| compound | space group | case | functional | average volume per atom [Å^3/atom] | experiment |
|---|---|---|---|---|---|
| CuLaY2 | P4mm | - | PET-OMat-S (machine-learned potential) | 28 | - |
| MnSrCs2I4Br2 | I4/mmm | - | DFT (r2SCAN) | 43 | - |
| Na5RbH6 | P-62m | - | DFT (PBEsol) | 16 | - |
| ZnCo2V | P4/mmm | - | WC | 11 | - |
| AuMoTi2 | P4/mmm | - | AM05 | 16 | - |
| AlTi | Pnma | - | DFT (r2SCAN) | 16 | - |
| Ti3Cu2Al | P4/mmm | - | r2SCAN-L | 15 | - |
| Cu3AsS4 | P-43m | uniaxially strained by -1% along [110] | hybrid DFT (HSE06) | 18 | unstrained Cu3AsS4 (Pmn21): volume = 18.37 Å³/atom (diffraction) |